Simulation summary

crystal; symmetry; case; measured; functional; remark; result
Heusler Mn2VGa; Fm-3m; -; ordered moment -1.28 μB (for Mn, 295 K, neutron diffraction at room temperature), ordered moment 0.7 μB (for V, with roughly 8% anti-site disorder, at 6 K, by neutron diffraction); r²SCAN+rVV10; -; "spin contribution to the Mn magnetic moment 3.33 μB; spin contribution to the V magnetic moment 1.96 μB"
hexagonal zirconium(III) chloride; No. 193; -; -; r²SCAN0; -; theoretical direct band gap 2.40 eV
monoclinic chromium tetraphosphide; No. 15; -; a = 5.192, b = 10.761, c = 5.77 Å (powder X-ray diffraction, on the paper's own axes); r2SCAN meta-GGA; -; "lattice parameter a 5.189 angstrom; b-axis lattice constant 10.842 angstrom; lattice constant c 5.954 angstrom; β 111.46 degrees"
ZnWO4; P2/c; -; refractive index 2.19 (single crystal, at 633 nm); r²SCAN0; of the electrons alone, at long wavelengths; "optical index n 2.07; birefringence 0.132"
vacancy-ordered double perovskite cesium hexaiodostannate(IV); -; -; -; B3LYP; the highest polar mode's; TO(Γ) frequency 147 cm^-1
L10 NbIr; -; -; bulk modulus 301 GPa (CuAu type); r²SCANh; -; compression modulus 286 GPa
chiral clathrate Ba6Ge25; -; -; -; r²SCAN0; -; volume per atom 24.9 A^3/atom
fcc copper; -; -; longitudinal speed of sound 4660 m/s (sheet, grade M-1, acoustic wave velocities), transverse speed of sound 2.3 km/s (rolled), Debye temperature 320 K (calorimetric); rev-vdW-DF2; -; "longitudinal wave velocity vl 4.92 km/s; speed of sound (shear) 2.41 km/s; T_Debye 348 K"
monoclinic nickel diphosphide; No. 15; geometry: r2SCAN; optical gap 0.73 eV (300 K, direct); HSE06 hybrid DFT; -; theoretical energy band gap 1.09 eV
langbeinite-type dithallium dicadmium sulfate; -; -; a = 10.374 Å (diffraction); r²SCAN+rVV10; -; lattice parameter a 10.254 angstrom
orthorhombic LMP; No. 62; -; -; DFT (PBE); -; static dielectric constant κ 11.8
rutile SnO2; P42/mnm; -; shear modulus 101.8 GPa (rutile), Young's modulus 263 GPa (298 K), Poisson's ratio 0.29 (single crystal, Voigt-Reuss-Hill average of ultrasonic elastic constants), C11 261.7 GPa (cassiterite (rutile structure), 298 K), C12 177.2 GPa (cassiterite (rutile structure), 298 K), C13 156 GPa (single crystal, ultrasonic pulse superposition); BEEF-vdW; -; "aggregate shear modulus 84.0 GPa; E (polycrystalline average) 216 GPa; isotropic Poisson ratio ν 0.283; second-order elastic constant C11 204 GPa; second-order elastic constant C12 135 GPa; second-order elastic constant C13 121 GPa"
monoclinic dithallium tritelluride; No. 9; -; Tl2Te3 (C2/c): band gap 0.68 eV; vdW-DF-cx; -; theoretical energy band gap 0.21 eV
antifluorite disodium telluride; -; using the r2SCAN-rVV10 relaxed structure; -; G0W0@r²SCAN, plus r²SCAN's shift by spin-orbit coupling; -; theoretical direct band gap 3.78 eV
In; I4/mmm; -; a = 3.253, c = 4.946 Å (tetragonal); HSEsol; -; "lattice parameter a 3.259 angstrom; lattice constant c 4.786 angstrom"
rhombohedral BFO; -; -; -; revPBE+D3; -; theoretical energy band gap 1.06 eV